First-principles data

Calculations on Mo<sub>2</sub>Cr<sub>2</sub>N<sub>5</sub> in #139 with r2SCAN meta-GGA yield a density of 6.72 g/cm³, a cohesive energy of 5.27 eV/atom and a states at Fermi level of 0.22 per eV per atom.
Calculations on BaCd(SO4)2 in P321 with HSE06 hybrid DFT yield a net magnetic moment of 0.00 μB/atom.
With r2SCAN meta-GGA, we obtain for CuCs<sub>3</sub>OTe in #11 a net magnetic moment of 0.00 μB/atom.
Calculations on SnInCsCl<sub>6</sub> in #19 with HSEsol yield a net magnetic moment of 0.00 μB/atom.
Calculations on RhCo<sub>2</sub>Mn<sub>2</sub>Sb in #129 with r2SCAN meta-GGA yield a formation energy of -0.30 eV/atom.
Calculations on InAg<sub>5</sub>Tm<sub>2</sub> in #166 with DFT (PBE) yield a shear modulus of 13.3 GPa and a Young's modulus of 38 GPa.
Calculations on RbBaTaS4 in Pnma with HSEsol yield a volume of 28.9 Å³/atom.
Calculations on Y2ZrO5 in I-4m2 with r2SCAN meta-GGA yield a formation energy of -3.68 eV/atom.
Calculations on MnFe<sub>2</sub>Sb in #63 with r2SCAN meta-GGA yield a net magnetic moment of 2.19 μB/atom.
Calculations on Ca2MnWO6 in P21/c with r²SCAN+U yield a lesser of the donor's d share of the valence edge and the acceptor's d share of the conduction edge of 52 %.
With r²SCAN+rVV10, we obtain for LiAg3S2 in Pccm a volume of 21.3 Å³/atom.
Measurements on BiSe (P-3m1) find a formation enthalpy of -44 kJ/mol, or -0.228 eV/atom (298.15 K, solution calorimetry). Calculations on bismuth monoselenide (BiSe) in #82 with r²SCAN+rVV10 yield a formation energy of -0.15 eV/atom.
Calculations on Y2Mn3N4 in P-1 with r2SCAN meta-GGA yield a density of 5.66 g/cm³, an energy above competing phases of 73 meV/atom and a cohesive energy of 5.24 eV/atom.
Calculations on Hf2SnS6 in P-3m1 with DFT (PBE) yield a formation energy of -1.18 eV/atom.
With r²SCAN+rVV10, we obtain for BiCsSe<sub>2</sub> in #15 a net magnetic moment of 0.00 μB/atom.
Calculations on Al<sub>2</sub>Os<sub>3</sub>Ge<sub>3</sub> in #118 with r2SCAN meta-GGA yield a density of 11.70 g/cm³, an energy above competing phases of 67 meV/atom and a cohesive energy of 5.60 eV/atom.
Calculations on V<sub>3</sub>Li<sub>5</sub>O<sub>8</sub> in #12 with r²SCAN+U yield a volume of 8.5 Å³/atom.
With r²SCAN+rVV10, we obtain for CdKP in #129 a formation energy of -0.48 eV/atom.
Calculations on TiAl<sub>2</sub>MgN<sub>4</sub> in #164 with r2SCAN meta-GGA yield a net magnetic moment of 0.00 μB/atom.
Calculations on Cs5KAu4 in I4/m with DFT (PBE) yield a volume of 56.6 Å³/atom.
With HSE06 hybrid DFT, we obtain for rubidium hexafluorotantalate(V) (RbTaF<sub>6</sub>) in #148 a calculated least direct gap of 8.67 eV.
Calculations on AcRa<sub>2</sub>SbO<sub>6</sub> in #87 with r²SCANh yield a net magnetic moment of 0.00 μB/atom.
With DFT (PBE), we obtain for inverse perovskite potassium auride oxide a density of 3.65 g/cm³, an energy above competing phases of -24 meV/atom and a cohesive energy of 2.51 eV/atom.
In experiments on V4KO8 (I4/m), the volume is 11.13 Å³/atom (diffraction). With a learned potential, on a structure that the potential relaxed and DFT didn't, we obtain for V<sub>4</sub>KO<sub>8</sub> in #164 a volume by a learned potential, on a structure that it relaxed and DFT didn't of 14.52 Å³ per atom, a formation energy by a learned potential, on a structure that it relaxed and DFT didn't of -2.388 eV per atom and an energy above rivals by a learned potential, on a structure that it relaxed and DFT didn't of 131 meV per atom.
Calculations on ReTiSr<sub>2</sub>O<sub>6</sub> in #83 with r²SCAN+U yield a formation energy of -2.95 eV/atom.
Calculations on tetraiodomethane (CI<sub>4</sub>) in #121 with r²SCAN+rVV10 yield a volume of 36.5 Å³/atom.
With r2SCAN meta-GGA, we obtain for cobaltite (cobalt arsenide sulfide) a shear modulus of 120.1 GPa and a Young's modulus of 282 GPa.
Calculations on Ta4C2PO2 in P63/mmc with r²SCAN+rVV10 yield a net magnetic moment of 0.00 μB/atom.
With DFT (PBE), we obtain for V<sub>6</sub>NbHf<sub>2</sub> in #141 (nonmagnetic calculation) a formation energy of 0.01 eV/atom.
Calculations on Sn<sub>4</sub>Rh<sub>5</sub>Hf<sub>4</sub> in #215 with r2SCAN meta-GGA yield a net magnetic moment of 0.07 μB/atom.
With r²SCAN+rVV10, we obtain for BeLiBN<sub>2</sub> in #119 a net magnetic moment of 0.00 μB/atom.
Calculations on TaMn<sub>2</sub>LaO<sub>6</sub> in #4 with r²SCAN+U yield a density of 7.02 g/cm³ and an energy above competing phases of 26 meV/atom.